Calculated properties

r2SCAN predicts that SrCaHf2O6 [I-42m] (-2.4% biaxial strain in the (001) plane) has an a of 5.538 Å, a length of lattice vector c of 8.354 Å, a density ρ of 7.528 g/cm^3, an average nearest-neighbor distance of 2.145 Å, a distance from hafnium to the closest atom in its first coordination shell of 2.041 Å and a largest Hf–ligand distance in the first coordination shell of 2.089 Å.

PET-OMat-S (machine-learned potential) gives Ga₃Sb₂As [P3m1] a volume per atom of 28.0 Å³/atom.

PBEsol predicts that TiCrMoN₃ [P3m1] (at a pressure of 6 GPa) has an a of 2.931 Å, a length of lattice vector c of 7.273 Å, a density ρ of 7.299 g/cm^3 and an average nearest-neighbor distance of 2.055 Å.

r2SCAN gives TiNb₄CN₄ [C2/m] (uniaxially strained by +2% along [100]) a largest N–ligand distance in the first coordination shell of 2.270 Å and an average transverse strain of -0.631 %.

r²SCAN+D3(BJ) predicts that In₄Ga₃P₇ [R3m] has a computed lowest direct bandgap of 0.914 eV.

MACE-MPA-0 (machine-learned potential) gives Li₂Ag₃ [I4/mmm] ((001) in-plane biaxial strain of +1.6%) a strain energy per atom of 0.836 meV atom⁻¹ and a ⟨σ_∥⟩ (tension positive) of 0.522 GPa.

LDA gives Zr₃N₂O₃ [Cmc2₁] a computed lowest direct bandgap of 2.746 eV.

PBE predicts that rock-salt TiN has a DOS near E_F (about ±0.2 eV) of 0.423 states/eV per atom, an average v_F of 7.047 10⁵ m/s, a VRH shear modulus G of 183.0 GPa, an isotropic Young's modulus in the Voigt–Reuss–Hill (VRH) scheme of 449.5 GPa, a C11 of 567.7 GPa and a C12 of 130.1 GPa. Measurements on it find a shear modulus of 192 GPa (cubic), a Young's modulus of 343 GPa, a C11 of 625 GPa (cubic) and a C12 of 165 GPa (cubic).

PBEsol predicts that TaPbS2 [P63/mmc] (remark: doubtful) has a DOS near E_F (about ±0.2 eV) of 0.362 states/eV per atom.

PBEsol predicts that Ni₄SiGe₃ [Pm] (uniaxially strained by +1% along [010]) has a DOS near E_F (about ±0.2 eV) of 0.271 states/eV per atom, a strain energy per atom of 0.563 meV atom⁻¹ and a uniaxial stress (tension positive) of 1.131 GPa.

PBEsol predicts that PdNi₂ [P3̄m1] (uniaxially strained by +1% along [0001]) has a volume per atom of 12.1 Å³/atom.

PET-MAD-S 1.6 (machine-learned potential) predicts that Mg2TlAlCl8 [Cmmm] has a volume per atom of 27.3 Å³/atom.

MACE-MPA-0+D3(BJ) (machine-learned potential) predicts that LuNbP₂I₂ [Pm] ((100) in-plane biaxial strain of +4.5%) has a strain energy per atom of 29.02 meV atom⁻¹ and a ⟨σ_∥⟩ (tension positive) of 3.622 GPa.

PBE+rVV10L+U predicts that Cu₅Cl₃Br₂ [Immm] (remark: doubtful) has a directionally averaged hole effective mass (harmonic mean) of 0.685 m_e.

HSE06@PBE predicts that beta-Si₃N₄ (at a pressure of 16 GPa) has a computed lowest direct bandgap of 6.249 eV. Measurements on Si3N4 (Fd-3m) at ambient pressure find a band gap of 4.85 eV (powder, soft X-ray emission and absorption).

PBE predicts that HfTiO₄ [I4₁md] ((001) in-plane biaxial strain of +0.75%) (remark: doubtful) has an electron effective mass m* of 1.38 m_e.